GGA-PBEsol predicts that tetragonal Ru2Si3 (ruthenium sesquisilicide) [I4/mmm, tetragonal] (on the lattice of Ru2Al3) has a frequency of the lowest Γ-point optical mode (negative values denote imaginary frequencies) of 67.09 1/cm.

EAM (force field) gives MoSi2-type AlAu2 (+3% biaxial strain in the (110) plane, other dimensions held) a frequency of the lowest Γ-point optical mode (negative values denote imaginary frequencies) of 79.84 1/cm.

r²SCAN gives C40 CrSi2 [P6222] (-1.5% biaxial strain in the (0001) plane) a frequency of the lowest Γ-point optical mode (negative values denote imaginary frequencies) of 212.4 1/cm, a Tr(κL)/3 at 300 K of 33.90 W/m-K, a phonon thermal conductivity perpendicular to the c-axis at 300 K of 32.67 W/m-K, a c-axis lattice thermal conductivity at 300 K of 36.34 W/m-K and a mean κ_lat of the monoisotopic crystal at T = 300 K of 36.65 W/m-K. When unstrained CrSi2 (P6222) is measured, the thermal conductivity is 6.28 W/(m K), the thermal conductivity is 10.5 W/(m K) (single crystal, in the basal plane, 300 K, less the electrons' part) and the thermal conductivity is 14.5 W/(m K) (single crystal, along c, 300 K, less the electrons' part).

GGA-PBEsol predicts that orthorhombic VW3CN [Imm2, orthorhombic] (-1.5% biaxial strain in the (010) plane) has a frequency of the lowest Γ-point optical mode (negative values denote imaginary frequencies) of 124.0 1/cm.

HSE gives monoclinic Ni2As2O7 (nickel pyroarsenate) [C2/m, monoclinic] (at 15 GPa) a frequency of the lowest Γ-point optical mode (negative values denote imaginary frequencies) of -131.7 1/cm.

r²SCAN predicts that trigonal ZrY2N3 [P-3m1, trigonal] has a frequency of the lowest Γ-point optical mode (negative values denote imaginary frequencies) of 130.4 1/cm.

HSE gives tetragonal Al2In2SbAs3 [P-4m2, tetragonal] a frequency of the lowest Γ-point optical mode (negative values denote imaginary frequencies) of 41.70 1/cm.

r²SCAN gives orthorhombic ZnNiRuY2 [Imm2, orthorhombic] (+2% biaxial strain in the (001) plane) a frequency of the lowest Γ-point optical mode (negative values denote imaginary frequencies) of 82.40 1/cm.